Calculated properties

Na$_{2}$PuO$_{3}$ (#15) by r²SCAN+U => ΔH$_f$ -2.6 eV per atom
hexagonal Ta$_3$PdS$_6$ (#193) by DFT (r2SCAN) => ΔH$_f$ -1.1 eV per atom
Li2Tl(CO3)(PO4) (P21/m) by DFT (r2SCAN) => ΔH$_f$ -1.9 eV per atom
tetragonal In$_9$MgLa$_2$ (#123) by DFT (r2SCAN) => ΔH$_f$ -0.4 eV per atom
Cs2CoBr2F2 (C2/m) by r²SCAN+U+rVV10 => ΔH$_f$ -2.1 eV per atom
hexagonal AlNi$_3$Mg$_2$ (#194) by DFT (r2SCAN) => ΔH$_f$ -0.3 eV per atom
AmI3O9 (P21/c) by DFT (r2SCAN) => ΔH$_f$ -0.9 eV per atom
orthorhombic Cs$_2$Pd$_3$P$_4$O$_{14}$ (#36) by DFT (r2SCAN) => ΔH$_f$ -1.9 eV per atom
Rb2CuBr2Cl4 (I4/mmm) by r²SCAN+rVV10 => ΔH$_f$ -1.3 eV per atom
B2 PtSc by DFT (r2SCAN) => ΔH$_f$ -1.3 eV per atom; vs measured: formation enthalpy = -209.6 kJ/mol, or -1.086 eV/atom
triclinic C$_{17}$H$_{13}$CuIN$_3$S (#2) by r²SCAN+rVV10 => ΔH$_f$ 0.0 eV per atom
tetragonal ZrHfSc (#107) by DFT (r2SCAN) => ΔH$_f$ 0.1 eV per atom
cubic FeF$_3$ (#221) by r²SCAN+U => ΔH$_f$ -2.6 eV per atom; vs measured: FeF3 (R-3c): formation enthalpy = -1042 kJ/mol (298 K)
rhombohedral In$_2$Ag$_2$Mg$_2$La (#166) by DFT (r2SCAN) => ΔH$_f$ -0.3 eV per atom
monoclinic Co$_2$FeSc$_8$ (#12) by DFT (r2SCAN) => ΔH$_f$ 0.0 eV per atom
tetragonal ZrY$_4$ (#87) by DFT (r2SCAN) => ΔH$_f$ 0.1 eV per atom
monoclinic Ga$_2$Pd$_4$Y$_2$Ca (#12) by DFT (r2SCAN) => ΔH$_f$ -0.8 eV per atom
Hf2TiZn6 (P6/mmm) by DFT (r2SCAN) => ΔH$_f$ -0.2 eV per atom
monoclinic Ni$_6$Si$_5$ (#11) by DFT (r2SCAN) => ΔH$_f$ -0.5 eV per atom
hexagonal CrBa$_3$S$_5$ (#193) by DFT (r2SCAN) => ΔH$_f$ -1.9 eV per atom
cubic Cu$_3$TlNa$_4$F$_{12}$ (#204) by r²SCAN+U => ΔH$_f$ -2.3 eV per atom
VFeB (Pmma) by DFT (r2SCAN) => ΔH$_f$ -0.5 eV per atom
monoclinic AgTl$_2$ICl$_4$ (#10) by r²SCAN+rVV10 => ΔH$_f$ -0.8 eV per atom
monoclinic GaCu$_2$TeSe$_2$ (#9) by DFT (r2SCAN) => ΔH$_f$ -0.4 eV per atom